Calculations on calcium peroxide (CaO₂) (No. 33) with BLYP yield a mean atomic volume of 13.3 Å³/atom.

With optB88-vdW, we obtain for PtTe (No. 166) (+1.6% (0001) biaxial strain) a mean atomic volume of 24.9 Å³/atom. Measurements on unstrained PtTe (R-3m) find a volume of 22.65 Å³/atom (diffraction).

With TM, we obtain for AlZnAgSc (No. 216) a mean atomic volume of 16.7 Å³/atom.

Calculations on NaFe2BiO6 (R3) with r2SCAN yield a mean atomic volume of 10.9 Å³/atom.